DFT results

[r2SCAN+rVV10] TlBiS4 (#125): crystal density = 6.22 g/cm³, energy relative to competing phases = 42 meV/atom, cohesive energy of the solid = 3.14 eV/atom
[r2SCAN+D4] WMo6(10-17) surface (#166): vacuum work function = 4.55 eV
[DFT-PBEsol] TiV3O (P4/mmm): computed bandgap = 0.00 eV
[DFT-r2SCAN] MnCo2B4 (#71): shear modulus μ = 162 GPa, Young's modulus E = 403 GPa
[r2SCAN+rVV10] C4H11NBr2 (#62): atomic volume = 10.5 A^3/atom; vs expt.: volume 10.80 Å³/atom (115 K, diffraction)
[r2SCAN+rVV10] Rb2(SeH)I (R3m): orientation-averaged dn/dp = 42.09 10⁻³ per GPa, highest photoelastic stress coefficient = 22.83 per TPa, maximum acousto-optic figure of merit M_2 for longitudinal waves = 49.20 10⁻¹⁵ s³/kg, maximum Brillouin figure of merit n⁷p²/(ρv) = 288.5 10⁻⁹ m² s/kg
[HSE06 with spin-orbit coupling where it matters, at 300 K] Hf2OS3 (#11), carriers: electrons: density of states effective mass for electrons m_de with the HSE06 hybrid functional = 3.35 m_0
[DFT-r2SCAN] Gd2SbO2 (#64): bulk modulus K = 63 GPa
[DFT-HSE06] PtRe2O6 (P-31m): computed smallest direct gap = 1.18 eV, computed band gap with SOC = 0.70 eV
[DFT-PBEsol] TaNi2B2 (I4/mmm): shear modulus μ = 181 GPa, Young's modulus E = 452 GPa
[Slack's formula on r2SCAN's elastic constants] Cs2K4Pd3C6 (#20): phonon thermal conductivity at T = 300 K (Slack model) = 0.2 W/m·K
[DFT-r2SCAN] LiTi2N3(103) surface (#71): E_surf = 1.24 J/m2
[DFT-r2SCAN] LaPd3Au9 (#12): crystal density = 15.30 g/cm³, energy relative to competing phases = 19 meV/atom, cohesive energy of the solid = 3.95 eV/atom, Fermi-level density of states = 0.30 per eV per atom
[r2SCAN+rVV10] LiCaPtSb (F-43m): bulk modulus K = 79 GPa
[linear response in r2SCAN] V2RuSi (Ama2), spin-orbit: if heavy: electron-phonon coupling constant λ = 0.39
[r2SCAN, with independent particles] TaWB2 (#38): thin-film extinction coefficient (k) at λ = 193 nm = 2.33, refractive index n of the film at 193 nm = 2.20, thickness giving an optical density (OD) of 3 at a wavelength of 193 nm = 45 nm